compound	symmetry	theory	remark	result	lab value
TaC	P63mc	PET-OMat-S (machine-learned potential)	-	volume 14.1 Å³/atom	TaC (Fm-3m): volume 11.04 Å³/atom (diffraction)
SrCaHf$_2$O$_6$	P4/mmm, No. 123	SevenNet-0 (machine-learned potential)	without LO-TO splitting	highest zone-center phonon frequency 798 cm-1	-